Calculated properties

Q: What does LDA give for TiNbCN [R3m, rhombohedral]?
A: The energy of formation is -1.3 eV per atom.

Task: estimate the GGA-PBEsol result for ordered Mg0.5Zn0.5S [P-4m2, tetragonal].
Answer: shear modulus (Hill average) 24.25 GPa, Young's modulus (Hill average) 65.00 GPa, highest zone-centre vibration of the computed cell 355.8 cm⁻¹, energy of mixing from ZnS and MgS in the F-43m structure 14.82 meV/atom, Poisson's ratio (Hill average) 0.340 and longitudinal speed of sound in a polycrystal 5.720 km/s

Task: estimate the GGA-PBEsol result for AlB2-type TaB2 [P6/mmm] (remark: doubtful).
Answer: resistivity at 300 K 9 μΩ cm
As measured, it has a resistivity of 14 μΩ cm.

Task: estimate the r²SCAN result for AlB2-type MgB2 [P6/mmm] (at 20 GPa).
Answer: volume 9 Å³ per atom
In experiments on MgB2 (P6/mmm) at ambient pressure, the volume is 9.68 Å³/atom (diffraction).

Q: What does GGA-PBE give for rock-salt titanium carbide?
A: The density of states within about 0.4 eV of the Fermi level is 0.164 states/eV per atom, the Drude plasma energy (mean over directions) is 3.585 eV and the resistivity times mean free path, ρλ (mean over directions) is 23.48 10⁻¹⁶ Ω m².

Task: estimate the PBEsol on HSE06 bands with spin–orbit coupling result for cesium auride (CsAu) [Pm-3m, cubic] (+0.8% equibiaxial strain in (110)).
Answer: electron mobility at 300 K (mean over directions) 160.3 cm²/(V s), electron mobility at 300 K (in the strained plane, on average) 159.8 cm²/(V s), electron mobility at 300 K (normal to the strained plane) 161.2 cm²/(V s), hole mobility at 300 K (mean over directions) 351.3 cm²/(V s), hole mobility at 300 K (in the strained plane, on average) 347.5 cm²/(V s) and hole mobility at 300 K (normal to the strained plane) 358.9 cm²/(V s)

Q: What does GGA-PBEsol give for InAl2P2As [I-4m2] (+1.5% biaxial strain in the (001) plane)?
A: The volume is 23 Å³ per atom.

Q: What does GGA-PBEsol give for Na [Im-3m] (+6.75% shear strain between [110] and [001])?
A: The density of states within about 0.2 eV of the Fermi level is 0.460 states/eV per atom, the mean Fermi velocity is 10.67 10⁵ m/s, the Drude plasma energy (mean over directions) is 6.040 eV, the resistivity times mean free path, ρλ (mean over directions) is 13.93 10⁻¹⁶ Ω m², the energy relative to the unstrained cell is 1.983 meV/atom and the shear stress is 0.361 GPa.
As measured, unstrained Na (bcc, Im-3m) has a plasma energy of 5.71 eV (optical).

Q: What does GW (G₀W₀@LDA) give for NaCl-type potassium bromide?
A: The calculated band gap is 7.0 eV.
Experimentally, it has a band gap of 7.4 eV (rock salt, mostly low-temperature values).

Q: What does r²SCAN give for PdAgSnSb [P3m1]?
A: The elastic constant C13 is 51.10 GPa, the elastic constant C33 is 131.2 GPa, the elastic constant C44 is 27.13 GPa, the Drude plasma energy (mean over directions) is 6.231 eV, the Drude plasma energy (in the basal plane) is 6.726 eV and the Drude plasma energy (along c) is 5.100 eV.

Task: estimate the GGA-PBEsol result for AlIn2N2P [I-4m2, tetragonal].
Answer: volume 16 Å³ per atom

Task: estimate the r²SCAN result for fcc Ir [Fm-3m] (+1.8% shear strain between [001] and [110]).
Answer: density of states within about 0.2 eV of the Fermi level 0.877 states/eV per atom, mean Fermi velocity 8.140 10⁵ m/s, Drude plasma energy (mean over directions) 10.84 eV, resistivity times mean free path, ρλ (mean over directions) 3.699 10⁻¹⁶ Ω m², energy relative to the unstrained cell 4.035 meV/atom and shear stress 5.082 GPa
When Ir (Fm-3m) is measured, the product of resistivity and mean free path is 3.8 10⁻¹⁶ Ω m² (film, 295 K, by Fuchs' model, Fuchs-Sondheimer fit of resistivity against thickness).

Task: estimate the WC result for B3 aluminum arsenide.
Answer: mean electron mass 0.30 electron masses
When it is measured, the electron mass is 0.35 m_e (zincblende, 300 K).

Q: What does PBE+D3(BJ) give for wurtzite zinc oxide [P63mc, hexagonal] (+1.2% equibiaxial strain in (0001))?
A: The hole mass (harmonic mean over directions) is 0.492 m_e, the energy relative to the unstrained cell is 1.928 meV/atom and the mean in-plane stress, positive in tension is 1.992 GPa.
Experiment gives unstrained ZnO (wurtzite, P63mc) a hole mass of 0.59 m_e (single value).

Q: What does LDA give for Ca2Pd2Ag [Immm, orthorhombic]?
A: The volume is 20 Å³ per atom.

Task: estimate the GGA-PBEsol result for LiI [Fm-3m].
Answer: bulk modulus 23 GPa
As measured, LiI (Fm-3m) has a bulk modulus of 17.1 GPa (NaCl structure, 298 K, adiabatic).

Task: estimate the GGA-PBEsol result for rock-salt CsBr [Fm-3m].
Answer: mean electron mass 0.36 electron masses

Task: estimate the GGA-PBEsol result for ScCuS2 [P3m1, trigonal] (-0.8% [0001] uniaxial strain).
Answer: lowest optical phonon at the zone centre (negative if imaginary) 109.5 cm⁻¹, mean lattice thermal conductivity at 300 K 5.450 W/(m K), lattice thermal conductivity across the c axis at 300 K 6.045 W/(m K), lattice thermal conductivity along the c axis at 300 K 4.260 W/(m K) and mean lattice thermal conductivity at 300 K with a single isotope of each element 5.476 W/(m K)

Q: What does HSE06@PBE give for NaNGeO [R3m, rhombohedral]?
A: The calculated smallest direct gap is 1.612 eV.

Q: What does LDA give for NaTlO2 [R-3m, rhombohedral]?
A: The mean electron mass is 0.23 electron masses.

Task: estimate the HSE result for KMgH3 [Pm-3m] (-0.75% uniaxial strain along [111]).
Answer: calculated smallest direct gap 5.935 eV

Q: What does GGA-PBEsol give for Hf2ZrTiN4 [I4/mmm]?
A: The bulk modulus is 280 GPa.

Q: What does GGA-PBE give for hexagonal tungsten carbide [P-6m2, hexagonal] (+1% equibiaxial strain in (0001))?
A: The volume is 11 Å³ per atom.
In experiments on unstrained WC (P-6m2), the volume is 10.38 Å³/atom (diffraction).

Task: estimate the GW (G₀W₀@PBE) result for rock-salt magnesium sulfide [Fm-3m, cubic].
Answer: calculated smallest direct gap 5.231 eV